Simulation summary

[PET-MAD-S 1.6 (machine-learned potential)] SnSi₅C₄Ge₂ (P3m1, No. 156): V/N = 14.3 A^3/atom
[WC] In2AlN3 (P-3m1), at 8 GPa: V/N = 10.8 A^3/atom
[DFT-PBEsol] SiWS₅ (I4mm, No. 107): V/N = 28.6 A^3/atom
[DFT-PBE] TiW2Ta2 (Cm): V/N = 17.0 A^3/atom
[SevenNet-l3i5 (machine-learned potential)] AlBN₂ (P3m1, No. 156), -1.6% equibiaxial strain in (0001): V/N = 8.1 A^3/atom
[r2SCAN+rVV10] W₃Ag (Cmmm, No. 65), at p = 4.5 GPa: V/N = 15.7 A^3/atom
[DFT-PBEsol] CoNiCu₂ (P3m1, No. 156), -1.6% equibiaxial strain in (0001): V/N = 10.7 A^3/atom
[PET-MAD-S 1.6 (machine-learned potential)] HfSiO₄ (hafnium silicate) (R-3m, No. 166), -1.5% equibiaxial strain in (0001): V/N = 22.6 A^3/atom [observed: unstrained HfSiO4 (I41/amd): volume = 10.73 Å³/atom (diffraction)]
[PET-MAD-S 1.6 (machine-learned potential)] HfNb3N4 (R-3m), at 8 GPa: V/N = 10.7 A^3/atom
[DFT-r2SCAN] TiInN₂ (P4/mmm, No. 123): V/N = 11.2 A^3/atom
[MACE-MPA-0+D3(BJ) (machine-learned potential)] HfZrSn₂S₈ (C2/m, No. 12), +1% axial strain in the [010] direction: V/N = 23.0 A^3/atom
[DFT (LDA)] Ti (titanium) (Im-3m, No. 229): V/N = 15.9 A^3/atom [observed: volume = 17.68 Å³/atom (298 K, diffraction)]
[Stillinger-Weber (force field)] ordered ZnS₀.₇₅Se₀.₂₅ (Pm, No. 6): V/N = 20.7 A^3/atom
[SevenNet-0 (machine-learned potential)] Mo₆PbS₈ (R-3, No. 148), -3% equibiaxial strain in (0001): V/N = 18.4 A^3/atom [observed: unstrained Mo6PbS8 (R-3): volume = 18.63 Å³/atom (diffraction)]
[DFT-PBEsol] HfZrTi₂S₈ (P422, No. 89): V/N = 18.9 A^3/atom
[RPBE] tetragonal barium titanate (P4mm, No. 99): V/N = 14.0 A^3/atom [observed: volume = 12.86 Å³/atom (diffraction)]
[DFT-PBEsol] RuCo2Ni (P3m1): V/N = 11.2 A^3/atom
[DFT-PBE] Ru₂PtNiSi₈ (R3m, No. 160): V/N = 15.0 A^3/atom
[DFT-PBE] MnFe₄Co₂ (Fmm2, No. 42), +0.8% equibiaxial strain in (001): V/N = 11.5 A^3/atom
[PW91] ordered Si₀.₅Ge₀.₅ (R-3m, No. 166), -0.75% equibiaxial strain in (0001): V/N = 21.8 A^3/atom
[DFT-r2SCAN] Na₂PdC₂ (P-3m1, No. 164), at p = 2.5 GPa: V/N = 16.8 A^3/atom
[DFT-r2SCAN] Mg₃As₂ (magnesium arsenide) (Pn-3m, No. 224): V/N = 23.4 A^3/atom [observed: volume = 22.70 Å³/atom (diffraction)]
[DFT-PBEsol] CuIn (R-3m, No. 166): V/N = 17.3 A^3/atom
[r2SCAN+rVV10] ScBiSe₂Te (R3m, No. 160): V/N = 28.4 A^3/atom